Computed values

* Ta3TiC3Si (Cm): DFT-HSE06 calculated energy gap 0.00 eV
* (100) IrIn₃ surface (Pnma), 11.2 Å film: DFT-HSE06 calculated energy gap 0.00 eV [experiment: bulk IrIn3 (P42/mnm): band gap 0 eV (metallic, no gap)]
* Cs2AgAuCl6 (I4/mmm), (100) surface, 3.6 Å film: DFT-HSE06 calculated energy gap 2.54 eV
* Ni4Au3 (I4/mmm), (100) surface, 5.5 Å film: DFT-HSE06 calculated energy gap 0.00 eV
* Sc₅SiS₅ (C2/m): r2SCAN+D3(BJ) calculated energy gap 0.00 eV
* NbW₄ (C2/m): DFT-HSE06 calculated energy gap 0.00 eV
* (112̄0) Rb₂NaIrCl₆ surface (P3̄m1), 7.0 Å film: DFT-HSE06 calculated energy gap 3.79 eV
* (100) LaAg₂Sn₂ surface (I4/mmm), 9.0 Å film: HSE12 calculated energy gap 0.00 eV
* (110) HfZr₃VN₅ surface (I4mm), 6.7 Å film: HSE12s (remark: not the ground state) calculated energy gap 0.00 eV
* LaB₈ (P6/mmm): DFT-HSE06 calculated energy gap 0.00 eV
* La₂PdGa₁₀ (I4/mmm): DFT-HSE06 calculated energy gap 0.00 eV
* (112̄0) Mg₄Ag₃Sn surface (R3̄m), 9.5 Å film: HSEsol calculated energy gap 0.00 eV